First-principles data

compound  symmetry  system  functional  remark  result  measured
A15 Mo3Al  -  -  GGA-PBEsol  -  volume 14.9 Å³ per atom  -
MoSeTe  P63mc  two-dimensional (2D) nanosheet, 1L  GGA-PBE  doubtful  electron affinity 3.39 eV  -
HfPt2Se3S2Te  Cm  -  r²SCAN+D3(BJ)  doubtful  density of states within about 0.4 eV of the Fermi level 0.157 states/eV per atom  -
In2GaAlAs4  Cm  -  PET-OMAD-S (machine-learned potential)  -  volume 25.4 Å³ per atom  -
BiSbSe3  R3m  two-dimensional (2D) nanosheet, 3L  DFT-LDA  -  electron affinity 5.14 eV  -
PdSi (palladium monosilicide)  P4/nmm  -  DFT-LDA  -  volume 13.7 Å³ per atom  PdSi (Pnma): volume 14.51 Å³/atom (diffraction)
α-trilithium nitride(10-10) slab  -  film thickness 12.5 Å  HSE06@PBE  -  calculated band gap 1.86 eV  bulk Li3N (P6/mmm): band gap 2.2 eV (300 K)
ordered W0.5Mo0.5Te2  Pmn21  two-dimensional (2D) nanosheet, 2L  r²SCAN+rVV10  -  work function 4.71 eV  -